Computed values

Within r2SCAN+D3(BJ), ordered GaSe0.75S0.25 in P63mc (+1.2% biaxial strain parallel to (0001)) is found to have an energy relative to the unstrained cell of 2.710 meV/atom and a mean in-plane stress, positive in tension of 1.490 GPa.
Within GGA-PBEsol, VPd2 in Immm is found to have a lowest optical phonon at the zone centre (negative if imaginary) of 141.3 cm⁻¹.
NbWSe3Te in P3m1 was studied in rVV10, where its formation energy equals -0.48 eV/atom.
Within DFT-LDA, MgZn5S4Se2 in P3m1 is found to have a hole mass (harmonic mean over directions) of 0.384 m_e.
Within r2SCAN+D3(BJ)-ATM, AgAlSe2 in P63/mmc is found to have a mean electronic relative permittivity of 7.084 and a long-wavelength refractive index (mean over directions) of 2.662. In experiments on AgAlSe2 (chalcopyrite, I-42d), the refractive index is 2.47.
Within GGA-PBEsol, TaVGa in Imma is found to have a bulk modulus of 195 GPa.
Within HSE, Ba3In2Zn in P4/mmm is found to have a shear modulus (Hill average) of 12.92 GPa, a Young's modulus (Hill average) of 32.28 GPa, an elastic constant C11 of 30.13 GPa, an elastic constant C12 of 15.81 GPa, an elastic constant C13 of 17.58 GPa and an elastic constant C33 of 31.22 GPa.
Within GGA-PBEsol, Ca2InSbO6 in C2/m (+1.6% biaxial strain parallel to (100)) is found to have a theoretical band gap of 2.07 eV. When unstrained Ca2InSbO6 (P21/c) is measured, the band gap is 4.5 eV (powder, diffuse reflectance).